Simulation summary

[r2SCAN+rVV10] trigonal AlGa₇S₈ (space group P3m1, No. 156), -1% uniaxial strain along [11-20]: calculated band gap = 1.7 eV
[HSE06] tetragonal AgCu₃Cl₄ (space group I-42m, No. 121): calculated band gap = 2.2 eV
[CAM-B3LYP] trigonal Ge₂Si (space group P3m1, No. 156): calculated band gap = 3.6 eV
[HSE12+SOC] orthorhombic TiNb₃C₂N₂ (space group Pmm2, No. 25): calculated band gap = 0.0 eV
[HISS+SOC] Z phase (CrTaN): calculated band gap = 0.0 eV
[SCAN0] LiAgS (space group F-43m): calculated band gap = 2.3 eV
[HSE06] tetragonal ReK₂RbO₄ (space group I-4, No. 82), -1.6% biaxial strain in the (001) plane: calculated band gap = 3.4 eV
[HSE06] hexagonal CdSnSe₂ (space group P6₃mc, No. 186), on the lattice of SnZnSe2: calculated band gap = 0.7 eV
[LDA] SnCl3Br (space group Pmn21), at 4.5 GPa: calculated band gap = 2.3 eV
[PBEsol] tetragonal AlNi₄Ru₂Ge₅ (space group I4/mmm, No. 139): calculated band gap = 0.0 eV
[r2SCAN+D3(BJ)+SOC] Ag3TiF7 (space group Cm), on the lattice of Ag3HfF7: calculated band gap = 2.2 eV
[r2SCAN+rVV10] trigonal Hg₂Mg₂SSe₃ (space group P3m1, No. 156), -3% biaxial strain in the (10-10) plane: calculated band gap = 0.4 eV
[HSE12] trigonal Sn₂AuRh (space group P-3m1, No. 164), on the lattice of NiAuSn2: calculated band gap = 0.0 eV
[HSE06] BaPdAlIn (space group R3m), on the lattice of BaPdZnIn: calculated band gap = 0.0 eV
[MVS] tetragonal BiLaO₂Se (space group I4mm, No. 107): calculated band gap = 2.2 eV
[HSE06] tetragonal ZnAg₃La₄ (space group P4/mmm, No. 123): calculated band gap = 0.0 eV
[r2SCAN+rVV10] orthorhombic Y₂BaO₄ (space group Cmcm, No. 63), on the lattice of BaLa2O4: calculated band gap = 3.5 eV
[PBEsol] Yb2O2Se (space group P-3m1) (remark: doubtful): calculated band gap = 0.0 eV
[evGW0@r2SCAN] trigonal Al₂Cu₃ScO₆ (space group P-3m1, No. 164): calculated band gap = 3.4 eV
[AM05] rhombohedral Al₃Sc₂Ge (space group R-3m, No. 166): calculated band gap = 0.0 eV
[SCAN] cubic ZnPtTaLi (space group F-43m, No. 216): calculated band gap = 1.2 eV
[DD-PBE0] cubic TaAg₃Se₄ (space group P-43m, No. 215): calculated band gap = 2.9 eV
[MS-B86bl] trigonal Al₇Ru₂ (space group P-31m, No. 162): calculated band gap = 0.0 eV
[HSE06] trigonal Al₃InP₃Sb (space group P3m1, No. 156): calculated band gap = 1.0 eV
[HSE06] Mg2Si (space group P-62m): calculated band gap = 0.0 eV; vs experiment: Mg2Si (Fm-3m): band gap = 0.77 eV (extrapolated to 0 K)
[vdW-DF3-opt1] orthorhombic TiSiO₄ (space group Cmmm, No. 65), at 15 GPa: calculated band gap = 1.1 eV
[HSE06] rhombohedral Zn₄AgAu₃ (space group R-3m, No. 166), +2.25% shear strain between [0001] and [11-20]: calculated band gap = 0.0 eV
[mBJ] tetragonal ZnYAsO (space group P4/nmm, No. 129): calculated band gap = 1.8 eV; vs experiment: band gap = 1.9 eV (optical)
[AM05] monoclinic Mo₅W₃ (space group C2, No. 5): calculated band gap = 0.0 eV
[HSE03] trigonal Al₂Ru₇ (space group P-3m1, No. 164), on the lattice of Fe7Al2: calculated band gap = 0.0 eV
[HSE06] Sr2TaNbF14 (space group Pm), -0.75% biaxial strain in the (001) plane: calculated band gap = 6.9 eV
[LDA] monoclinic VZr₂CN (space group C2, No. 5): calculated band gap = 0.0 eV